Formula & Symmetry & Case & Method & Result & experimental value \\
\hline
ZnNbSc2 & P4/mmm, tetragonal & - & r2SCAN+rVV10 & density of states N(E) averaged over approximately EF ± 0.2 eV 0.819 states/eV per atom; average vF 3.125 10⁵ m/s & - \\
CoCuAl & I4mm & -1.2% uniaxial strain along [110] & r2SCAN meta-GGA & density of states N(E) averaged over approximately EF ± 0.2 eV 0.445 states/eV per atom; average vF 4.245 10⁵ m/s; orientationally averaged unscreened plasma frequency 4.612 eV; product of resistivity and electron mean free path, averaged over directions 11.32 10⁻¹⁶ Ω m²; elastic strain energy 1.093 meV/atom; stress along the uniaxial loading direction (positive for tension) -2.566 GPa & - \\
Pd2ZrSr & P4/mmm, tetragonal & (001) biaxial strain, ε = -1% & rSCAN & density of states N(E) averaged over approximately EF ± 0.2 eV 0.628 states/eV per atom; average vF 4.277 10⁵ m/s & - \\
CoIrSrSi2 & I-4m2, tetragonal & - & AM05 & density of states N(E) averaged over approximately EF ± 0.2 eV 0.356 states/eV per atom & - \\
ordered Zr0.5Hf1.5AlC & P3m1, trigonal & - & HSE06 hybrid DFT & density of states N(E) averaged over approximately EF ± 0.2 eV 0.239 states/eV per atom & - \\
Sn2TaSe4Te2 & C2/m & +1% biaxial strain in the (001) plane, other dimensions held & optB86b-vdW & density of states N(E) averaged over approximately EF ± 0.2 eV 0.519 states/eV per atom & - \\
Ga3PtSc2 & P3m1, trigonal & - & r2SCAN meta-GGA & density of states N(E) averaged over approximately EF ± 0.2 eV 0.524 states/eV per atom & - \\
LuRuZn2 & I4/mmm & - & optB88-vdW & density of states N(E) averaged over approximately EF ± 0.2 eV 0.386 states/eV per atom; average vF 5.999 10⁵ m/s & - \\
NiCu3 & Pmm2, orthorhombic & lattice parameters set to Cu3Al values & DFT (PBEsol) & density of states N(E) averaged over approximately EF ± 0.2 eV 0.495 states/eV per atom; average vF 4.528 10⁵ m/s; orientationally averaged unscreened plasma frequency 5.412 eV; product of resistivity and electron mean free path, averaged over directions 9.136 10⁻¹⁶ Ω m² & - \\
Ga2Al2N3P & P3m1 & +0.8% uniaxial strain along [1-100] & MGGAC & density of states N(E) averaged over approximately EF ± 0.2 eV 0.034 states/eV per atom & - \\
C16 NiZr2 & I4/mcm, tetragonal & uniaxial [110] strain of +2.25% & DFT (PBEsol) & density of states N(E) averaged over approximately EF ± 0.2 eV 1.024 states/eV per atom; elastic strain energy 1.020 meV/atom; stress along the uniaxial loading direction (positive for tension) 0.930 GPa & - \\
GaMn2C MAX phase & - & - & DFT-LDA & density of states N(E) averaged over approximately EF ± 0.2 eV 0.726 states/eV per atom; near-EF spin polarization -6.99 %; highest spin moment of any atom 1.392 μ_B & GaMn2C (P63/mmc): ordered moment 1.51 μB (film, 150 nm, for Mn, 300 K, neutron diffraction) \\
zinc monoselenide & P63/mmc, hexagonal & - & rev-vdW-DF2 & density of states N(E) averaged over approximately EF ± 0.2 eV 0.182 states/eV per atom; average vF 3.450 10⁵ m/s; energy difference ΔE with respect to the zincblende phase 276.4 meV/atom & - \\
NiPtMoTi & Pmmm, orthorhombic & - & r2SCAN meta-GGA & density of states N(E) averaged over approximately EF ± 0.2 eV 0.713 states/eV per atom; average vF 4.008 10⁵ m/s; orientationally averaged unscreened plasma frequency 5.296 eV; product of resistivity and electron mean free path, averaged over directions 9.343 10⁻¹⁶ Ω m² & - \\
PdHf2N & R3m, rhombohedral & - & OFR2 & density of states N(E) averaged over approximately EF ± 0.2 eV 0.609 states/eV per atom; average vF 2.986 10⁵ m/s & - \\
LaCu2P2 & I4/mmm & - & DFT-LDA & density of states N(E) averaged over approximately EF ± 0.2 eV 0.329 states/eV per atom & - \\
Ga2PdPtTi2 & P-6m2, hexagonal & under 4 GPa & DFT (PBEsol) & density of states N(E) averaged over approximately EF ± 0.2 eV 0.599 states/eV per atom & - \\
zinc silicon diarsenide & R3m, rhombohedral & (11-20) biaxial strain, ε = -2% & HSE06 hybrid DFT & density of states N(E) averaged over approximately EF ± 0.2 eV 0.051 states/eV per atom; elastic strain energy 7.085 meV/atom; mean in-plane stress σ∥ (positive = tensile) -2.615 GPa & - \\
IrNbP & P-62m, hexagonal & lattice parameters set to ZrIrP values & HSE06 hybrid DFT & density of states N(E) averaged over approximately EF ± 0.2 eV 0.438 states/eV per atom & - \\
ordered Hf0.5Ti0.5Te3 & Pm, monoclinic & - & r2SCAN meta-GGA & density of states N(E) averaged over approximately EF ± 0.2 eV 0.273 states/eV per atom & - \\
L12 PtFe3 & - & (110) biaxial strain, ε = -2.4% & r2SCAN meta-GGA & density of states N(E) averaged over approximately EF ± 0.2 eV 0.734 states/eV per atom; average vF 3.568 10⁵ m/s; near-EF spin polarization -69.57 %; highest spin moment of any atom 3.088 μ_B; elastic strain energy -0.041 meV/atom; mean in-plane stress σ∥ (positive = tensile) -2.654 GPa & unstrained PtFe3 (ordered fcc, Pm-3m): ordered moment 2.7 μB (for Fe) \\
IrRu2W & P4/mmm, tetragonal & - & BEEF-vdW & density of states N(E) averaged over approximately EF ± 0.2 eV 0.735 states/eV per atom; average vF 4.698 10⁵ m/s; orientationally averaged unscreened plasma frequency 6.033 eV; unscreened plasma energy in the basal plane 6.057 eV; c-axis Drude plasma frequency 5.985 eV; product of resistivity and electron mean free path, averaged over directions 7.644 10⁻¹⁶ Ω m² & - \\
NiAu & P4/nmm & - & OFR2 & density of states N(E) averaged over approximately EF ± 0.2 eV 0.874 states/eV per atom; average vF 2.821 10⁵ m/s; near-EF spin polarization -60.91 %; highest spin moment of any atom 0.560 μ_B & - \\
Sc2ZnO & R3m, rhombohedral & - & mBEEF & density of states N(E) averaged over approximately EF ± 0.2 eV 0.738 states/eV per atom; average vF 2.546 10⁵ m/s & - \\
MoZr2C2N & P-3m1, trigonal & - & HSE06 hybrid DFT & density of states N(E) averaged over approximately EF ± 0.2 eV 0.249 states/eV per atom & - \\
In2Ni3Ge & P6/mmm, hexagonal & - & DFT-LDA & density of states N(E) averaged over approximately EF ± 0.2 eV 0.544 states/eV per atom & - \\
V5Sc & Cmmm, orthorhombic & lattice parameters set to ScMo5 values & revTPSS & density of states N(E) averaged over approximately EF ± 0.2 eV 1.579 states/eV per atom & - \\
AuPtLaZn & R3m, rhombohedral & lattice parameters set to MgLaPtAu values & DFT-LDA & density of states N(E) averaged over approximately EF ± 0.2 eV 0.468 states/eV per atom; average vF 5.933 10⁵ m/s & - \\
Al4Cu3W & Cmmm, orthorhombic & - & DFT-LDA & density of states N(E) averaged over approximately EF ± 0.2 eV 0.327 states/eV per atom & - \\
Pt2Ti2Mg & Immm, orthorhombic & - & PBEsol+SOC & density of states N(E) averaged over approximately EF ± 0.2 eV 0.917 states/eV per atom; highest spin moment of any atom 0.333 μ_B; maximum magnitude of the site-projected orbital moment 0.005 μ_B & - \\
Au3Fe & Pmmn, orthorhombic & lattice parameters set to TaAu3 values & r2SCAN meta-GGA & density of states N(E) averaged over approximately EF ± 0.2 eV 0.408 states/eV per atom; near-EF spin polarization -36.89 %; highest spin moment of any atom 3.465 μ_B & unstrained Au3Fe (alloy, Fm-3m): ordered moment 3 μB (for Fe, SQUID magnetometry) \\
GaIr3YGd & R3m, rhombohedral & under 4 GPa & PBEsol+U & density of states N(E) averaged over approximately EF ± 0.2 eV 0.545 states/eV per atom; near-EF spin polarization 2.68 %; highest spin moment of any atom 6.918 μ_B & - \\